{"compound": "Cu₃PS₄", "space_group": "P4̄3m", "method": "vdW-DF3-opt1", "cell volume per atom [Å3/atom]": 17, "experiment": "Cu3PS4 (Pmn21): volume = 17.52 Å³/atom (diffraction)"}
{"compound": "W₂TiAl", "space_group": "P4₂/mmc", "method": "TM", "cell volume per atom [Å3/atom]": 15}
{"compound": "SrAuCuSi2", "space_group": "I-4m2", "system": "+1.6% uniaxial strain along [001]", "method": "optB88-vdW", "cell volume per atom [Å3/atom]": 19}
{"compound": "Ti₂HgCl₄", "space_group": "C2/m", "system": "under 1 GPa", "method": "LDA", "cell volume per atom [Å3/atom]": 21}
{"compound": "K₂ThPbSeS₃", "space_group": "Pm", "method": "r2SCAN", "cell volume per atom [Å3/atom]": 29}
{"compound": "InMnVCl6", "space_group": "P312", "method": "r2SCAN", "cell volume per atom [Å3/atom]": 25}
{"compound": "2H-GaS", "system": "-0.75% strain applied along the [0001] axis", "method": "LDA", "cell volume per atom [Å3/atom]": 21, "experiment": "unstrained GaS (P63/mmc): volume = 21.57 Å³/atom (diffraction)"}
{"compound": "PdRuGe", "space_group": "P63/mmc", "method": "PBEsol", "cell volume per atom [Å3/atom]": 14}
{"compound": "LuNiAs", "space_group": "P63/mmc", "method": "HSE06", "cell volume per atom [Å3/atom]": 17}
{"compound": "Y2AlSi2", "space_group": "Immm", "method": "r2SCAN", "cell volume per atom [Å3/atom]": 20, "experiment": "volume = 20.17 Å³/atom (diffraction)"}
{"compound": "RuSn2", "space_group": "I4/mcm", "system": "+2% biaxial strain in the (110) plane", "method": "r2SCAN", "cell volume per atom [Å3/atom]": 20, "experiment": "unstrained RuSn2 (I4/mcm): volume = 19.37 Å³/atom (diffraction)"}
{"compound": "NaMgAgF6", "space_group": "P312", "method": "SCAN", "cell volume per atom [Å3/atom]": 13}
{"compound": "Li2InBiTe4", "space_group": "P2/m", "method": "PBEsol", "cell volume per atom [Å3/atom]": 27}
{"compound": "AlBN₂", "space_group": "R3m", "system": "biaxially strained by +1% in the (0001) plane", "method": "r2SCAN", "cell volume per atom [Å3/atom]": 8}
{"compound": "KAlSeTe", "space_group": "I212121", "system": "+1.2% uniaxial strain along [010]", "method": "PBEsol", "cell volume per atom [Å3/atom]": 32}
{"compound": "TaPt₂", "space_group": "Cmcm", "system": "+0.75% strain applied along the [100] axis", "method": "HSE06", "cell volume per atom [Å3/atom]": 16, "experiment": "unstrained TaPt2 (Cmcm): volume = 15.90 Å³/atom (diffraction)"}
{"compound": "SnGe2Pb5", "space_group": "R3m", "method": "SevenNet-l3i5 (machine-learned potential)", "remark": "doubtful: it relaxed to a cell whose proportions differ from the given one's by over 8%", "cell volume per atom [Å3/atom]": 37}
{"compound": "CdAsP", "space_group": "I212121", "method": "PBEsol", "cell volume per atom [Å3/atom]": 23}
{"compound": "KI₂", "space_group": "C2/m", "method": "LDA", "cell volume per atom [Å3/atom]": 41}
{"compound": "InGaTe2", "space_group": "Cm", "method": "HSE06", "cell volume per atom [Å3/atom]": 32}
{"compound": "Ti₃Cu", "space_group": "Pm3̄n", "method": "EAM (force field)", "cell volume per atom [Å3/atom]": 16, "experiment": "Ti3Cu (P4/mmm): volume = 15.53 Å³/atom (diffraction)"}
{"compound": "Be4IrTl", "space_group": "F-43m", "method": "r2SCAN", "cell volume per atom [Å3/atom]": 11}
{"compound": "Hf₂Zr₂CN₃", "space_group": "Pmmm", "method": "PBEsol", "cell volume per atom [Å3/atom]": 12}
{"compound": "B2 RhIn", "method": "PET-OMAD-S (machine-learned potential)", "cell volume per atom [Å3/atom]": 16, "experiment": "volume = 16.32 Å³/atom (diffraction)"}
{"compound": "Ca4Si2Se7S", "space_group": "Pm", "system": "-0.8% biaxial strain in the (100) plane", "method": "vdW-DF", "cell volume per atom [Å3/atom]": 27}
{"compound": "Mg3NSb", "space_group": "Pm-3m", "system": "-1.6% biaxial strain in the (001) plane", "method": "vdW-DF-cx", "cell volume per atom [Å3/atom]": 17}
{"compound": "HfZrAsP", "space_group": "R3m", "method": "MS-B86bl", "cell volume per atom [Å3/atom]": 19}
{"compound": "MnP-type VS", "method": "PBEsol", "cell volume per atom [Å3/atom]": 13, "experiment": "volume = 14.11 Å³/atom (diffraction)"}
{"compound": "Ni₂CuZn", "space_group": "C2/m", "method": "r2SCAN", "cell volume per atom [Å3/atom]": 11}
{"compound": "Ti₂Pt₂PbSi", "space_group": "R3m", "method": "PET-OMat-S (machine-learned potential)", "cell volume per atom [Å3/atom]": 19}
{"compound": "FrCsAt₂", "space_group": "P4/mmm", "method": "r²SCANh", "cell volume per atom [Å3/atom]": 54}
{"compound": "FeCo₃Pd₂", "space_group": "P2/m", "method": "PBEsol", "cell volume per atom [Å3/atom]": 12}